Computed values

1. V3Pd12Cu8P6 in Fm-3m, #225: GGA-PBE largest local spin magnetic moment μ_spin 2.490 μ_B
2. CaMg2Sb2 in P-3m1, #164, (0001) biaxial strain, ε = +0.75%: MS2 strain energy 0.867 meV atom⁻¹, average in-plane stress (tensile positive) 0.687 GPa
3. Cr9Os5Pt in Cmm2, #35: GGA-PBE largest local spin magnetic moment μ_spin 1.010 μ_B
4. LaYAl2O6 in P4/mmm, #123: r2SCAN+D3(BJ)-ATM average electron effective mass 0.52 m_e
5. Ca8MnGe2O14 in Imm2, #44: PBE+U magnetic moment per atom 0.12 μB per atom
6. SnPtS2Se2 in Pm, #6, under 4 GPa: PBE+D3(BJ) (remark: without LO-TO splitting) highest phonon wavenumber at q = 0 (without LO–TO splitting) 320 1/cm
7. RuCo2PdSi8 in R3m, #160: PET-OMat-S (machine-learned potential) volume 14.2 Å³ per atom
8. ilmenite-type MnGeO3, under 5 GPa: GGA-PBEsol volume 10.1 Å³ per atom [experiment: MnGeO3 (Pbca) at ambient pressure: volume = 12.20 Å³/atom (diffraction)]
9. Mg2CuGeO4 in Cm, -1.5% uniaxial strain along [001]: rev-vdW-DF2 longest Mg bond length in the first coordination shell 2.164 Å, average lateral strain 0.337 %
10. GeSi2 in Imm2, #44, (001) biaxial strain, ε = +1.6%: HSE06@PBE theoretical Eg 0.79 eV
11. K3ZnH5 in I4/mcm, +0.75% biaxial strain in the (001) plane: GGA-PBEsol cell length a 7.403 Å, cell parameter along the c axis 10.94 Å, ρ_calc 2.080 g/cm^3, mean nearest-neighbour distance 2.118 Å, distance from hydrogen to the closest atom in its first coordination shell 1.644 Å, longest H bond length in the first coordination shell 2.735 Å [experiment: unstrained K3ZnH5 (I4/mcm): a = 7.582, c = 11.167 Å (diffraction)]
12. Si4C3Ge in Cm, #8: optB88-vdW near-Fermi-level density of states (DOS, window half-width ≈ 0.2 eV) 0.107 states/eV per atom